With r²SCAN, we obtain for W_V (site 1 of 4) in V2O3F3 (P1, #1) (1 in 12) a lattice parameter a of 5.134 Å, a length of lattice vector b of 5.286 Å, a cell length c of 8.931 Å and an atomic volume change ΔΩ/Ω0 of -0.284 %.

With r²SCAN, we obtain for I_Se (site 3 of 3) in Zn2CdSe3 (Cc, #9) (1 in 18) a lattice parameter a of 7.198 Å, a length of lattice vector b of 12.52 Å, a cell length c of 7.139 Å, an average of the 4 shortest interatomic distances from the doping site of 2.905 Å and an atomic volume change ΔΩ/Ω0 of 2.891 %.

With r²SCAN, we obtain for SnZn2As3 (Cc, #9) a lattice parameter a of 7.093 Å, a length of lattice vector b of 12.26 Å and a cell length c of 7.050 Å.

Calculations on Zr_Ta (3-fold site) in hexagonal perovskite Ta4Ba5O15 (1 in 4) with r²SCAN yield a lattice parameter a of 5.821 Å, a cell length c of 11.97 Å, an average of the 3 shortest interatomic distances from the doping site of 1.988 Å and an atomic volume change ΔΩ/Ω0 of 1.809 %.

With r²SCAN, we obtain for Al_Ti (site 1 of 2) in MoVTi2C4 (R3m, #160) (1 in 8) a lattice parameter a of 3.027 Å, a cell length c of 29.75 Å, an average of the 6 shortest interatomic distances from the doping site of 2.153 Å and an atomic volume change ΔΩ/Ω0 of -0.221 %.

With r²SCAN, we obtain for CoTiSi (Pnma, #62) a lattice parameter a of 6.099 Å, a length of lattice vector b of 3.693 Å, a cell length c of 6.821 Å, a density of 5.831 g/cm³, an average nearest-neighbor distance of 2.380 Å and a mean separation ⟨d⟩ between cobalt and its 4 closest neighbors of 2.287 Å. As measured, it has a = 6.1 Å (powder, Guinier X-ray diffraction, on the paper's own axes).

Calculations on Mo_Nb (site 1 of 3) in RuNb5 (C2/m, #12) (1 in 20) with GGA-PBEsol yield a lattice parameter a of 4.576 Å, a length of lattice vector b of 13.60 Å, a cell length c of 3.206 Å, an average of the 8 shortest interatomic distances from the doping site of 2.759 Å and an atomic volume change ΔΩ/Ω0 of -0.506 %.

With r²SCAN, we obtain for AuCuAgI4 (C2, #5) a lattice parameter a of 8.776 Å, a length of lattice vector b of 12.19 Å, a cell length c of 6.206 Å, a density of 6.195 g/cm³, an average nearest-neighbor distance of 2.638 Å and a mean separation ⟨d⟩ between copper and its 4 closest neighbors of 2.579 Å.

Calculations on Au2SrP (I-4m2, #119) with GGA-PBEsol yield a lattice parameter a of 4.349 Å, a cell length c of 9.464 Å, a density of 9.509 g/cm³, an average nearest-neighbor distance of 2.590 Å and a shortest nearest-neighbor distance of 2.382 Å.

With r²SCAN, we obtain for Zn_In (next to 3 P and 1 Sb) in GaIn2P2Sb (Cm, #8) (1 in 12) a lattice parameter a of 13.99 Å, a length of lattice vector b of 4.103 Å, a cell length c of 6.020 Å, an average of the 4 shortest interatomic distances from the doping site of 2.466 Å and an atomic volume change ΔΩ/Ω0 of -1.718 %.

With r²SCAN, we obtain for IrLa4Se2S (P2/m, #10) a lattice parameter a of 7.488 Å, a length of lattice vector b of 4.187 Å and a cell length c of 7.580 Å.

With r²SCAN, we obtain for Te_Sb (site 2 of 2) in ScY5Sb6 (C2/m, #12) (1 in 18) a lattice parameter a of 7.538 Å, a length of lattice vector b of 13.07 Å, a cell length c of 7.542 Å, an average of the 6 shortest interatomic distances from the doping site of 3.133 Å and an atomic volume change ΔΩ/Ω0 of 0.000 %.

With r²SCAN, we obtain for ScBiO3 (R-3) a lattice parameter a of 5.722 Å and a cell length c of 14.65 Å.

With r²SCAN, we obtain for Ge substituting for Al in LaZn2Al2 (I4/mmm) (1 in 10) a lattice parameter a of 4.251 Å, a cell length c of 10.90 Å, an average of the 4 shortest interatomic distances from the doping site of 2.598 Å and an atomic volume change ΔΩ/Ω0 of -0.264 %.

Calculations on InCuY4 (P21/m, #11) with r²SCAN yield a lattice parameter a of 5.302 Å, a length of lattice vector b of 7.135 Å, a cell length c of 8.689 Å, a density of 5.470 g/cm³, an average nearest-neighbor distance of 2.902 Å and a β (conventional cell) of 99.45 deg.

Calculations on N_O (site 3 of 3) in Ti2LaKO6 (P4/mmm, #123) (4.17% N) with GGA-PBEsol yield a lattice parameter a of 3.890 Å, a cell length c of 7.835 Å, an average of the 2 shortest interatomic distances from the doping site of 1.923 Å and an atomic volume change ΔΩ/Ω0 of 0.573 %.

Calculations on Sn2Zn2Cu4CSe7 (Cm, #8) (middle pair) with r²SCAN yield a lattice parameter a of 23.87 Å, a length of lattice vector b of 7.792 Å, a cell length c of 7.830 Å and a shortest C–C distance of 5.523 Å.

With r²SCAN, we obtain for In_Si in CaIrO3-type MgSiO3 (1 in 12) a lattice parameter a of 2.725 Å, a length of lattice vector b of 9.179 Å, a cell length c of 6.728 Å, an average of the 6 shortest interatomic distances from the doping site of 2.079 Å and an atomic volume change ΔΩ/Ω0 of 3.574 %.

Calculations on P_Te (next to 3 Cd and 1 Zn) in Zn4CdSe2Te3 (Cm, #8) (1 in 9) with r²SCAN yield a lattice parameter a of 7.281 Å, a length of lattice vector b of 4.219 Å, a cell length c of 17.56 Å, an average of the 4 shortest interatomic distances from the doping site of 2.442 Å and an atomic volume change ΔΩ/Ω0 of -2.459 %.

Calculations on Cu2SiSe3 (Cc, #9) with r²SCAN yield a lattice parameter a of 6.676 Å, a length of lattice vector b of 11.73 Å, a cell length c of 6.681 Å, a density of 5.250 g/cm³, an average nearest-neighbor distance of 2.322 Å and a β (conventional cell) of 108.5 deg. Experimentally, it has a = 6.669, b = 11.797, c = 6.633 Å (single crystal, single-crystal X-ray diffraction, on the paper's own axes) and a density of 5.237 g/cm³ (β, monoclinic, X-ray density).

With r²SCAN, we obtain for Sr substituting for Ba in Ba2Ag3GaAl4 (C222) (1 in 6) a lattice parameter a of 6.433 Å, a length of lattice vector b of 6.469 Å, a cell length c of 11.14 Å, an average of the 16 shortest interatomic distances from the doping site of 3.518 Å and an atomic volume change ΔΩ/Ω0 of -1.218 %.

Calculations on Mn_Mo (next to 8 Ge and 2 Si) in MoGeSi (P4/mmm, #123) (1 in 8) with r²SCAN yield a lattice parameter a of 3.251 Å, a cell length c of 7.989 Å, an average of the 10 shortest interatomic distances from the doping site of 2.647 Å and an atomic volume change ΔΩ/Ω0 of -0.935 %.

Calculations on BaPtAuBiSb (P21/m) with r²SCAN yield a lattice parameter a of 4.962 Å, a length of lattice vector b of 4.885 Å, a cell length c of 10.92 Å, a density of 10.80 g/cm³, an average nearest-neighbor distance of 2.904 Å and a β (conventional cell) of 91.68 deg.

Calculations on N_O in Y5Ge3O (P63/mcm, #193) (1 in 4) with r²SCAN yield a lattice parameter a of 8.436 Å, a cell length c of 6.308 Å, an average of the 6 shortest interatomic distances from the doping site of 2.454 Å and an atomic volume change ΔΩ/Ω0 of 0.402 %.

Calculations on Ni3RuY4 (P4/mmm, #123) with r²SCAN yield a lattice parameter a of 3.380 Å, a cell length c of 13.46 Å, a density of 6.830 g/cm³, an average nearest-neighbor distance of 2.914 Å and a shortest nearest-neighbor distance of 2.910 Å.

Calculations on Ge_P (site 5 of 5) in Ba2P7Br (P21/m, #11) (1 in 28) with HSE yield a lattice parameter a of 6.415 Å, a length of lattice vector b of 6.856 Å, a cell length c of 12.03 Å, an average of the 2 shortest interatomic distances from the doping site of 2.345 Å and an atomic volume change ΔΩ/Ω0 of 0.398 %.

Calculations on C49 TiSi2 (Cmcm, #63) with r²SCAN yield a lattice parameter a of 3.528 Å, a length of lattice vector b of 13.51 Å, a cell length c of 3.565 Å, a density of 4.066 g/cm³, an average nearest-neighbor distance of 2.489 Å and a shortest nearest-neighbor distance of 2.379 Å. Experimentally, TiSi2 (Cmcm) has a density of 3.9 g/cm³ (C49). Experimentally, TiSi2 (Cmcm) has a = 3.55, b = 13.49, c = 3.55 Å (film, X-ray diffraction, on the paper's own axes).

Calculations on Fe_Ti in L21 AlCu2Ti (1 in 8) with r²SCAN yield a lattice parameter a of 5.967 Å, an average of the 8 shortest interatomic distances from the doping site of 2.531 Å and an atomic volume change ΔΩ/Ω0 of -0.695 %.

With r²SCAN, we obtain for MgO2 (Pa-3) a lattice parameter a of 4.834 Å. In the lab, MgO2 (Pa-3) shows a = 4.839 Å (nanostructure, powder XRD matched to a JCPDF card).

With r²SCAN, we obtain for MgBaAsH (P4/nmm, #129) a lattice parameter a of 4.410 Å and a cell length c of 9.524 Å.

Calculations on Si_Al (12-fold site) in Al5Au7 (C2/m, #12) (1 in 15) with r²SCAN yield a lattice parameter a of 13.09 Å, a length of lattice vector b of 3.411 Å, a cell length c of 10.63 Å, an average of the 12 shortest interatomic distances from the doping site of 2.917 Å and an atomic volume change ΔΩ/Ω0 of 0.938 %.

Calculations on Cd_Al (next to 6 Ag, 7 Al and 1 Y) in Al7Ag5Y (C2, #5) (1 in 14) with r²SCAN yield a lattice parameter a of 10.72 Å, a length of lattice vector b of 9.049 Å, a cell length c of 5.506 Å, an average of the 14 shortest interatomic distances from the doping site of 3.074 Å and an atomic volume change ΔΩ/Ω0 of 1.034 %.